Computed values

## ordered Mg0.25Cd0.5Zn0.25Te (Pmm2, #25)
DFT (PBEsol) results
volume per atom: 32.3 Å3/atom

## Gd3ZrO (P-4m2, #115), -3% uniaxial strain along [001]
DFT (PBEsol) results
volume per atom: 21.9 Å3/atom

## LiGa2Ge (P4/mmm)
MS-B86bl results
electronic DOS in a window of about ±0.2 eV centered on the Fermi energy: 0.301 states/eV per atom

## Al4InP3Se3 (Pmm2, #25)
hybrid DFT (HSE06) results
calculated minimum direct band gap: 2.144 eV

## B1 HfN, +3.6% shear strain between [110] and [001]
DFT (PBEsol) results
ρ(300 K): 11.2 μΩ·cm
measured: unstrained HfN (Fm-3m): resistivity 32 μΩ cm (300 K)

## HgBe4Se2Te3 (R3m, #160)
mBEEF results
remark: doubtful
me*: 0.48 m_e

## Ba2SrPbPt2O6 (Cm), -0.8% biaxial strain in the (010) plane
SevenNet-l3i5 (machine-learned potential) results
minimum optical phonon frequency ω_min at the Γ point (imaginary modes negative): -33.14 cm⁻¹

## ordered CdSi0.5Ge0.5N2 (I-4, #82)
hybrid DFT (HSE06) results
calculated E_gap: 2.55 eV

## Ta3Ir (Pm-3n, #223)
hybrid DFT (HSE06) results
volume per atom: 16.9 Å3/atom

## Ra2LaSbO6 (R-3), +1.5% uniaxial strain along [11-20], other dimensions held
HSE06+BSE results
BSE refractive index at 589 nm: 2.131

## TiNbN2 (I41/amd, #141)
MS1 results
electronic DOS in a window of about ±0.2 eV centered on the Fermi energy: 0.437 states/eV per atom

## TiRh4Zn2Al (P4/mmm)
DFT (r2SCAN) results
electronic DOS in a window of about ±0.2 eV centered on the Fermi energy: 0.209 states/eV per atom

## Ga2Te2S3 (C2/m, #12)
r²SCAN+rVV10 results
volume per atom: 25.7 Å3/atom

## rock-salt VC (Fm-3m)
DFT-LDA results
electronic DOS in a window of about ±0.4 eV centered on the Fermi energy: 0.530 states/eV per atom

## AuPS2 (Pm, #6)
r²SCAN+D4 results
formation energy: -0.21 eV atom⁻¹

## AgAu2Cu9 (P-3m1, #164)
DFT (r2SCAN) results
volume per atom: 13.0 Å3/atom

## ordered Mg0.25Cd0.25Zn0.5S (Cm, #8)
hybrid DFT (HSE06) results
calculated minimum direct band gap: 3.069 eV

## LiNbO3-type ZnSnO3, +1.5% uniaxial strain along [0001]
DFT (r2SCAN) results
minimum optical phonon frequency ω_min at the Γ point (imaginary modes negative): 105.9 cm⁻¹
average electronic part of the relative permittivity: 4.340
long-wavelength refractive index n∞ averaged over polarisation directions: 2.083

## AgCuNi2O4 (P-6m2, #187)
DFT (PBEsol) results
C13: 136.3 GPa
C33: 442.3 GPa
C44: 21.97 GPa
largest atomic spin magnetic moment: 0.705 μB
ν_VRH: 0.395
isotropic aggregate VP: 5.721 km s⁻¹

## rutile RuO2, +3% biaxial strain in the (110) plane
SevenNet-l3i5 (machine-learned potential) results
energy difference ΔE with respect to the unstrained lattice: 33.01 meV per atom
mean in-plane normal stress in the tension-positive convention: 15.76 GPa

## ordered In0.25Al0.5Ga0.25As0.5Sb0.5 (Pm, #6)
HISS+SOC results
calculated E_gap: 0.89 eV

## ordered In0.5Ga0.5As0.25Sb0.25P0.5 (Pm, #6), at 2 GPa
vdW-DF-cx results
remark: doubtful: the gap is so narrow that the bands may be crossed or inverted
calculated minimum direct band gap: 0.017 eV

## zircon-type ScVO4 (I41/amd, #141), at 8 GPa
vdW-DF2 results
remark: without LO-TO splitting
top zone-centre optical mode: 920 cm⁻¹
measured: ScVO4 (I41/amd) at ambient pressure: highest zone-centre phonon 914.2 cm⁻¹ (powder, Raman)

## ordered In0.8Al0.2As0.8Sb0.2 (R3m, #160), +0.75% shear strain between [1-100] and [11-20]
DFT (r2SCAN) results
average distance from each atom to its closest neighbor: 2.608 angstrom
shortest In nearest-neighbour distance: 2.642 angstrom
longest In–neighbour distance in the first coordination sphere: 2.835 angstrom